- BaSrTi2O6 (Pm), at 1.5 GPa: PBEsol average electron effective mass 0.63 m0
- full-Heusler MnCo₂Sb: PBE theoretical band gap 0.00 eV
- rhombohedral Al1 As1 Ga1 N1 (R3m), uniaxial strain ε = -0.5% along [0001]: PBE DOS within ~0.2 eV of EF 0.149 states/eV per atom, energy relative to the unstrained structure 0.276 meV atom⁻¹, applied uniaxial stress (σ > 0 for tension) -0.941 GPa
- Nb1 S2, ultrathin sheet, under an in-plane biaxial strain of +3%: PET-OMat-S (machine-learned potential) frequency of the lowest Γ-point optical mode (negative values denote imaginary frequencies) 189.0 cm^-1
- monoclinic La1 O8 Ta2 Y1 (C2): PBE cell volume per atom 13.3 Å3/atom
- tetragonal O4 Ta1 Y1 (P4̄m2), at 3 gigapascals: GW (G₀W₀@PBE) theoretical minimum direct band gap 4.117 eV; vs measured: O4 Ta1 Y1 (C2/c) at ambient pressure: band gap 5.0 eV (transmittance)
- tetragonal Ni1 Si2 W1 (P4/mmm): PBEsol cell volume per atom 12.6 Å3/atom
- orthorhombic Ca2 Hf1 O4 (Pbam): BLYP average electron effective mass 0.70 m0
- hexagonal Fe6 Si6 Zr1 (P6/mmm): PET-OMat-S (machine-learned potential) (remark: not the ground state; without LO-TO splitting) highest optical phonon frequency at Γ 473 cm^-1
- AgCu2In (P3m1): r2SCAN (remark: doubtful: it includes the strain energy of another functional's geometry) E_form 0.06 eV per atom
- Mo1 Te2, ultrathin sheet, under an in-plane biaxial strain of -0.8%: PBEsol vacuum work function 4.48 eV
- L12 TaRh3 (Pm-3m): PBEsol cell volume per atom 14.2 Å3/atom; vs measured: volume 14.38 Å³/atom (diffraction)